Simulation summary

monoclinic Ge1 Lu1 Se3 Tl1 (P2$_1$/m) / r²SCAN+rVV10 / average volume per atom 27.9 Å^3/atom
Am3O4Br (Cmcm) / r2SCAN meta-GGA / average volume per atom 18.9 Å^3/atom
trigonal Co4 Mn2 Zn3 (P$\bar{3}$m1) / r2SCAN meta-GGA / average volume per atom 12.0 Å^3/atom
orthorhombic Bi1 Ca4 N1 Te1 (Cmcm) / r²SCAN+rVV10 / average volume per atom 26.2 Å^3/atom
tetragonal Ag1 Pt2 Ti2 (P4/mbm) / r2SCAN meta-GGA / average volume per atom 16.5 Å^3/atom
monoclinic Br5 Cl1 Tl3 (C2/m) / r²SCAN+rVV10 / average volume per atom 33.0 Å^3/atom
Zr2ZnP (Amm2) / r2SCAN meta-GGA / average volume per atom 17.6 Å^3/atom
Pd2PtSn4 (R-3m) / r2SCAN meta-GGA / average volume per atom 21.2 Å^3/atom
orthorhombic Co1 Fe3 Rh2 (Cmmm) / r2SCAN meta-GGA / average volume per atom 12.8 Å^3/atom
orthorhombic Br3 Ga1 Tl2 (Immm) / r²SCAN+rVV10 / average volume per atom 33.9 Å^3/atom
VNi2 (Cmcm) / r2SCAN meta-GGA / average volume per atom 11.2 Å^3/atom [observed: VNi2 (Immm): volume 11.57 Å³/atom (diffraction)]
orthorhombic F5 Fe3 O1 (Pmn2$_1$) / r²SCAN+U / average volume per atom 11.8 Å^3/atom
ZnFe2Cl8 (C2/m) / r²SCAN+U+rVV10 / average volume per atom 25.2 Å^3/atom
monoclinic Ag2 Pu1 Te4 Tl2 (C2/m) / r²SCAN+rVV10 / average volume per atom 30.6 Å^3/atom
LaAu3 (Pmmn) / r2SCAN meta-GGA / average volume per atom 22.5 Å^3/atom
Hf2PdAg3 (P4mm) / r2SCAN meta-GGA / average volume per atom 18.0 Å^3/atom
monoclinic Au5 La4 Pd2 (P2/m) / r2SCAN meta-GGA / average volume per atom 24.6 Å^3/atom
AgNpO2(SeO3) (P-1) / r2SCAN meta-GGA / average volume per atom 14.9 Å^3/atom [observed: volume 14.67 Å³/atom (193 K, diffraction)]
tetragonal In5 Pt1 (I4/mcm) / r2SCAN meta-GGA / average volume per atom 23.1 Å^3/atom
CdPaTaO6 (P-31c) / r2SCAN meta-GGA / average volume per atom 13.9 Å^3/atom
tetragonal B1 Ga2 Rh2 Sr1 (P4/mmm) / r2SCAN meta-GGA / average volume per atom 16.8 Å^3/atom
orthorhombic Ni5 Sc6 (Immm) / r2SCAN meta-GGA / average volume per atom 16.7 Å^3/atom
Heusler MgNi$_2$Sb / r2SCAN meta-GGA / average volume per atom 14.3 Å^3/atom [observed: volume 13.84 Å³/atom (diffraction)]
cubic Rh7 Sb6 Yb4 (Im$\bar{3}$m) / r2SCAN meta-GGA / average volume per atom 19.5 Å^3/atom [observed: volume 19.05 Å³/atom (293 K, diffraction)]
monoclinic Hg2 K3 O6 Pt1 (C2/m) / r2SCAN meta-GGA / average volume per atom 15.0 Å^3/atom
orthorhombic Sn1 Sr1 (Pnma) / r2SCAN meta-GGA / average volume per atom 34.8 Å^3/atom [observed: Sn1 Sr1 (Cmcm): volume 34.25 Å³/atom (diffraction)]
Nb5Ir7 (Pmm2) / r2SCAN meta-GGA / average volume per atom 15.6 Å^3/atom
rhombohedral C$_{12}$H$_9$O$_3$PSe (R3c) / r²SCAN+rVV10 / average volume per atom 11.1 Å^3/atom
orthorhombic K1 Nb1 S4 Tl2 (Pmn2$_1$) / r²SCAN+rVV10 / average volume per atom 31.4 Å^3/atom
Sr3Ta4O12F2 (R-3m) / r2SCAN meta-GGA / average volume per atom 14.0 Å^3/atom
monoclinic H3 Pt1 Sr1 (C2/c) / r2SCAN meta-GGA / average volume per atom 13.1 Å^3/atom
In2CrGeSe6 (C2/c) / r²SCAN+rVV10 / average volume per atom 24.7 Å^3/atom